First-principles data

PtS₂ (platinum sulfide) (space group P3̄m1, no. 164), nanosheet, 2L; DFT (LDA); computed band-gap energy: 0.7 eV; vs experimental value: PtS2 (1T layered, P-3m1): band gap = 1.03 eV (few layers, film, 3.8 nm, 77 K, STS)
sulvanite-type Cu₃Se₄V, tellurium atom occupying a selenium lattice site, 1 out of 16; DFT-PBEsol; substitution energy E_sub: 0.5 eV
Hf₅N₅O₂ (space group C2/m, no. 12); DFT (r2SCAN); cell parameter a: 10.35 Å; length of lattice vector b: 3.051 Å; c-axis length: 9.062 Å; ρ_calc: 11.98 g cm⁻³; mean NN distance: 2.160 Å; lattice angle β of the conventional cell: 105.5 deg
B2 MgSc (space group Pm-3m), neutral Sc-on-Mg antisite, 32-atom cell, Mg-rich; r²SCAN+D3(BJ)-ATM; energy of formation: 0.7 eV
HfReS₂Te₂ (space group Imm2, no. 44), (110) facet, t_film = 15.8 Å; WC (remark: doubtful: it includes the strain energy of another functional's geometry); surface energy per unit area: 0.5 J m⁻²
SrAgNiAs₂ (strontium silver nickel arsenide) (space group I4̄m2, no. 119), neutral arsenic on the silver site, biaxially strained by +2% in the (001) plane, cell of 25 atoms; DFT-PBEsol; DOS near E_F (about ±0.4 eV): 0.432 states/eV per atom
InY2AlN4 (space group P3m1), (11-20) surface, 9.0 Å film; DFT-PBEsol; mean NN distance: 2.039 Å; separation of the film's two opposite outermost atomic planes: 7.510 Å; closest atom–atom distance: 1.803 Å
2H-AlP; SevenNet-l3i5+D3(BJ) (machine-learned potential); volume per atom: 20 Å³ per atom
Au₂AgPd₅In₂ intermetallic (space group Pm, no. 6); DFT-PBEsol; ρ_calc: 12.75 g cm⁻³; mean NN distance: 2.740 Å; cell parameter a: 5.089 Å; length of lattice vector b: 2.970 Å; c-axis length: 11.01 Å; lattice angle β of the conventional cell: 98.50 deg
WMo₂ReS₈ (tungsten molybdenum rhenium sulfide) (space group Pmm2, no. 25), scandium atom occupying a molybdenum lattice site (site 1 of 2), 1 out of 4; PBE+D3(BJ) (remark: doubtful); DOS near E_F (about ±0.4 eV): 0.147 states/eV per atom
BaCu₃O₄ (barium copper oxide) (space group Cmmm, no. 65); DFT (LDA); cell parameter a: 5.424 Å; length of lattice vector b: 10.86 Å; c-axis length: 3.911 Å; vs experimental value: a = 5.54, b = 10.97, c = 3.94 Å (diffraction, on the paper's own axes)
PdNiAg₂ intermetallic (space group Pmmm, no. 47); PET-OMat-S (machine-learned potential); lowest zone-center optical phonon frequency (negative if imaginary): 81.70 1/cm
LaScNb₂O₈ (lanthanum scandium niobium oxide) (space group Cm, no. 8); DFT (r2SCAN) (remark: doubtful); conduction-band effective mass: 1.47 m_0
Ti₆Pt₇Al₁₆ intermetallic (space group Fm3̄m, no. 225), cadmium atom occupying an aluminum lattice site (12-fold site), 1 out of 16; DFT-PBE (remark: doubtful); substitution energy E_sub: 1.8 eV
CsRbSnI2Br4 (space group I-4m2); DFT (LDA); volume per atom: 35 Å³ per atom
VO (space group I4/mmm), Ti substituting for V, 1 in 16; DFT-PBE; spin polarization near E_F: -6.09 %; maximum spin magnetic moment on a single atom: 2.202 μ_B
NbTaTi₂Si₄ (niobium tantalum titanium silicide) (space group Pmmm, no. 47), neutral titanium monovacancy (next to 8 Si and 4 Ta), 32-atom supercell; DFT (r2SCAN); average outward displacement of the defect's nearest neighbors: -0.110 Å; max. displacement of host atoms: 0.265 Å
ilmenite-type GeO₃Zn; PBE+U; computed widest DOS gap near the Fermi level E_F: 2.256 eV; computed ε(lowest unoccupied) − ε(highest occupied): 2.256 eV
IrAgSi₂ (iridium silver silicide) (space group Pmn2₁, no. 31); rev-vdW-DF2; DOS near E_F (about ±0.2 eV): 0.337 states/eV per atom
matlockite-type BrCaH, nanosheet, 2L; LDA (VWN); computed smallest direct gap: 4.002 eV
D022 Pd₃V (space group I4/mmm, no. 139); WC; computed band-gap energy: 0.0 eV
Li₆MgF₈ (lithium magnesium fluoride) (space group Fm3̄m, no. 225); B3LYP; computed widest DOS gap near the Fermi level E_F: 11.10 eV; computed ε(lowest unoccupied) − ε(highest occupied): 11.10 eV
CHfNbP (space group P4/mmm, no. 123); vdW-DF-cx; DOS near E_F (about ±0.4 eV): 0.448 states/eV per atom
Ge₄Si₃ (space group Cm, no. 8), gallium atom occupying a germanium lattice site (site 4 of 8), 1 out of 24; PET-MAD-S 1.6 (machine-learned potential); substitution energy E_sub: 0.1 eV